Relaxed structures from a DFT study of As on Te's site in CdTe (F-43m)

They can include metastable forms and reference structures, such as a clean host or a free molecule. Learned potentials proposed many of the starting structures, and made any amorphous part.

A periodic cell (AsCd27Te26, net moment 1 μB), relaxed in DD-RSH-CAM:
54
Lattice="9.7754 0 -9.7754 0 9.7754 -9.7754 9.7754 9.7754 0" pbc="T T T"
Cd 9.882 9.872 -19.456
Cd 12.884 13.01 -19.409
As 11.405 11.33 -17.924
Te 14.648 14.646 -17.929
Te 17.937 17.929 -17.94
Cd 12.929 9.875 -16.388
Cd 9.926 13.009 -16.435
Cd 9.771 6.534 -16.285
Cd 6.532 9.778 -16.301
Cd 16.276 13.034 -16.28
Cd 13.044 16.299 -16.287
Te 11.422 8.15 -14.673
Te 8.199 11.422 -14.717
Te 14.645 11.372 -14.684
Te 11.403 14.649 -14.678
Te 17.92 14.657 -14.665
Te 14.67 17.932 -14.659
Cd 13.049 13.033 -13.052
Cd 9.763 3.26 -13.018
Cd 6.518 6.517 -13.035
Cd 13.043 6.529 -13.031
Cd 3.254 9.777 -13.022
Cd 9.785 9.779 -13.046
Cd 16.296 9.799 -13.033
Te 11.407 4.877 -11.393
Te 14.668 8.145 -11.404
Te 8.136 8.159 -11.414
Te 4.836 11.423 -11.353
Te 11.409 11.403 -11.414
Te 17.942 11.374 -11.386
Te 8.149 14.648 -11.404
Te 14.664 14.657 -11.408
Te 11.391 17.926 -11.395
Cd 6.535 3.26 -9.789
Cd 3.269 6.534 -9.78
Cd 9.767 6.528 -9.784
Cd 16.296 6.528 -9.776
Cd 6.505 9.78 -9.765
Cd 13.035 9.785 -9.773
Cd 9.788 13.032 -9.766
Te 14.672 11.403 -8.15
Te 8.163 4.872 -8.145
Te 11.406 8.137 -8.148
Te 4.875 8.154 -8.128
Te 8.14 11.403 -8.145
Te 11.406 14.672 -8.147
Cd 6.521 6.529 -6.513
Cd 9.781 9.784 -6.519
Cd 13.027 13.032 -6.525
Te 4.89 4.872 -4.889
Te 8.148 8.145 -4.888
Te 11.403 11.403 -4.88
Cd 6.521 3.268 -3.256
Cd 9.775 6.527 -3.259

A periodic cell (AsCd27Te26, charge -1), relaxed in DD-RSH-CAM:
54
Lattice="9.7754 0 -9.7754 0 9.7754 -9.7754 9.7754 9.7754 0" pbc="T T T"
Cd 16.298 16.304 -19.525
Cd 9.922 9.925 -19.41
Cd 12.889 12.911 -19.408
Te 14.643 14.638 -17.954
As 11.403 11.415 -17.915
Te 17.945 17.943 -17.943
Cd 12.897 9.92 -16.43
Cd 9.905 12.905 -16.433
Cd 9.767 6.551 -16.281
Cd 6.546 9.775 -16.283
Cd 16.26 13.045 -16.285
Cd 13.044 16.268 -16.291
Te 11.425 8.166 -14.682
Te 8.163 11.425 -14.681
Te 14.639 11.37 -14.69
Te 11.377 14.637 -14.694
Te 17.922 14.649 -14.667
Te 14.661 17.913 -14.668
Cd 9.771 9.78 -13.059
Cd 13.041 13.048 -13.07
Cd 9.773 3.271 -13.001
Cd 6.518 6.517 -13.035
Cd 13.018 6.53 -13.032
Cd 3.271 9.773 -13.005
Cd 16.298 9.812 -13.033
Cd 6.517 13.027 -13.029
Cd 9.809 16.3 -13.035
Te 11.431 4.869 -11.382
Te 8.146 8.143 -11.408
Te 14.671 8.145 -11.406
Te 4.865 11.427 -11.383
Te 11.407 11.404 -11.418
Te 17.949 11.373 -11.379
Te 14.661 14.649 -11.407
Te 8.149 14.666 -11.407
Te 11.386 17.94 -11.383
Cd 6.55 3.271 -9.783
Cd 3.271 6.549 -9.785
Cd 9.773 6.505 -9.783
Cd 6.491 9.779 -9.785
Cd 13.037 9.784 -9.777
Cd 9.776 13.041 -9.774
Te 8.17 4.868 -8.126
Te 11.409 8.132 -8.148
Te 4.868 8.167 -8.128
Te 8.134 11.4 -8.146
Te 14.676 11.4 -8.146
Te 11.404 14.671 -8.148
Cd 3.259 3.264 -6.515
Cd 6.521 6.53 -6.54
Cd 9.776 9.78 -6.518
Te 4.891 4.889 -4.888
Te 8.147 8.141 -4.884
Te 11.405 11.396 -4.877

A periodic cell (AsCd27Te26, net moment 1 μB), relaxed in DD-RSH-CAM with forces of up to 0.17 eV/Å left:
54
Lattice="9.7754 0 -9.7754 0 9.7754 -9.7754 9.7754 9.7754 0" pbc="T T T"
Cd 9.877 9.877 -19.434
As 11.423 11.356 -17.942
Te 14.661 14.657 -17.926
Te 17.935 17.919 -17.94
Cd 12.903 9.88 -16.377
Cd 9.769 6.533 -16.284
Cd 16.275 13.031 -16.28
Cd 13.058 16.31 -16.291
Cd 16.307 19.546 -16.307
Te 11.421 8.137 -14.668
Te 8.191 11.408 -14.71
Te 14.648 11.364 -14.685
Te 11.425 14.654 -14.671
Te 17.918 14.652 -14.665
Te 14.671 17.939 -14.651
Cd 6.52 6.516 -13.036
Cd 3.258 9.787 -13.008
Cd 9.791 9.773 -13.044
Cd 16.298 9.797 -13.034
Cd 6.516 13.025 -13.029
Cd 13.061 13.019 -13.045
Cd 19.537 13.032 -13.021
Te 11.4 4.89 -11.411
Te 14.67 8.141 -11.407
Te 8.127 8.168 -11.413
Te 11.407 11.4 -11.407
Te 17.945 11.368 -11.389
Te 8.149 14.643 -11.412
Te 14.664 14.656 -11.406
Te 11.389 17.929 -11.387
Te 4.829 11.444 -11.349
Cd 3.266 6.535 -9.776
Cd 9.771 6.542 -9.799
Cd 6.488 9.791 -9.768
Cd 13.038 9.78 -9.776
Cd 9.783 13.037 -9.767
Cd 16.303 13.019 -9.8
Cd 12.882 3.27 -9.638
Te 8.154 4.879 -8.169
Te 11.404 8.14 -8.148
Te 4.865 8.159 -8.123
Te 8.141 11.401 -8.146
Te 14.666 11.402 -8.148
Te 11.405 14.667 -8.145
Cd 9.847 3.285 -6.586
Cd 6.515 6.532 -6.519
Cd 9.779 9.786 -6.517
Cd 13.029 13.037 -6.521
Te 4.898 4.867 -4.893
Te 8.151 8.138 -4.891
Te 11.406 11.403 -4.882
Cd 3.275 6.523 -3.261
Cd 9.781 6.528 -3.253
Cd 6.525 6.523 -0.003
